First-principles data

| Compound | Space group | System | Functional | Remark | Result | measured |
|---|---|---|---|---|---|---|
| H4PF | P-43m | - | SevenNet-0+D3(BJ) (machine-learned potential) | - | average volume per atom 9.8 Å^3/atom | - |
| RbBa2TaO5 | Immm, no. 71 | - | DFT (PBEsol) | - | Debye temperature derived from elastic moduli 301.0 K | - |
| Na5H3F2 | C2/m, no. 12 | - | DFT (r2SCAN) | - | ⟨dNN⟩ (Na site, 6-fold coordination) 2.350 Å | - |
| CaO2 (calcium peroxide) | Cmcm, no. 63 | (001) plane strained biaxially by +3% | DFT (r2SCAN) | without LO-TO splitting | top zone-centre optical mode 866 1/cm | - |
| InGaAlAs3 | C2221, no. 20 | - | DFT-LDA | - | harmonic mean of the directional hole effective masses 0.106 m_e | - |
| Cd2HgZnSe2S2 | Pmm2, no. 25 | - | hybrid DFT (HSE06) | - | theoretical density 5.744 g/cm^3; average nearest-neighbor distance 2.496 Å; length of lattice vector a 4.152 Å; lattice constant b 8.380 Å; c 5.924 Å; average distance from Se to its 4 nearest neighbors 2.599 Å | - |
| InGaSbN | P4/nmm, no. 129 | - | DFT (r2SCAN) | - | formation energy per atom 0.39 eV atom⁻¹ | - |
| Sr3Al2As4 | C2/c, no. 15 | (100) plane strained biaxially by +1.5% | DFT (PBEsol) | - | lowest zone-center optical phonon frequency (negative if imaginary) 51.93 1/cm | - |
| ScTlSe2 | P63/mmc, no. 194 | - | DFT (r2SCAN) | - | lowest zone-center optical phonon frequency (negative if imaginary) 33.60 1/cm; average κL at 300 K 1.609 W m-1 K-1; lattice thermal conductivity perpendicular to the c axis at 300 K 1.943 W m-1 K-1; c-axis lattice thermal conductivity at 300 K 0.941 W m-1 K-1; lattice thermal conductivity (κxx + κyy + κzz)/3 at 300 K with one isotope per element 1.616 W m-1 K-1 | - |
| VPd2Zn | Fmmm, no. 69 | - | PET-OMat-S (machine-learned potential) | - | average volume per atom 14.5 Å^3/atom | - |
| K2InLiTeSe | I212121, no. 24 | at the lattice parameters of K2NaLiTeSe | DFT (PBEsol) | - | lowest zone-center optical phonon frequency (negative if imaginary) -91.58 1/cm | - |
| AgZn2AlO4 | I-42m | - | DFT-LDA | - | formation energy per atom -2.00 eV atom⁻¹ | - |
| L12 MnPt3 | - | - | hybrid DFT (HSE06) | - | average volume per atom 15.0 Å^3/atom | volume 14.83 Å³/atom (diffraction) |
| ordered Si0.5Ge0.5 | P3m1, no. 156 | (0001) plane strained biaxially by +4.5% | GFN1-xTB (tight binding) | - | strain energy per atom 40.98 meV/atom; average in-plane stress (tensile positive) 5.627 GPa | - |
| MgSnN2 | R3m | - | DFT (r2SCAN) | - | theoretical density 5.049 g/cm^3; average nearest-neighbor distance 2.045 Å; length of lattice vector a 3.406 Å; c 16.79 Å; mean first-shell distance ⟨R⟩ for the Sn site 1.990 Å | - |
| Gd3Na2InS6 | C2/m, no. 12 | - | PBEsol+SOC | - | magnetic moment 1.74 μ_B/atom | - |
| Mo4CuPt3 | Amm2, no. 38 | - | vdW-DF-cx | - | density of states within about 0.2 eV of the Fermi energy 0.676 states/eV per atom | - |
| Mg2CdZnO4 | Cm | - | DFT (r2SCAN) | - | harmonic mean of the directional hole effective masses 1.004 m_e | - |
| Mg2RuGa3 | R-3m, no. 166 | (0001) plane strained biaxially by -3% | DFT (r2SCAN) | without LO-TO splitting | top zone-centre optical mode 341 1/cm | - |
| BaSrLu2Se6 | Cm, no. 8 | - | optB88-vdW | - | harmonic mean of the directional hole effective masses 0.729 m_e | - |
| Sb4Se3 | Pnma | - | rVV10 | - | average volume per atom 32.8 Å^3/atom | - |
| CaHfO3 (calcium hafnate) | R3c, no. 161 | - | DFT (r2SCAN) | - | average volume per atom 13.0 Å^3/atom | - |
| CsAgTe | P-6m2, no. 187 | - | vdW-DF3-opt2 | - | lowest zone-center optical phonon frequency (negative if imaginary) 57.83 1/cm | - |
| half-Heusler lithium zinc arsenide | F-43m, no. 216 | - | PET-OMat-S (machine-learned potential) | - | average volume per atom 17.7 Å^3/atom | - |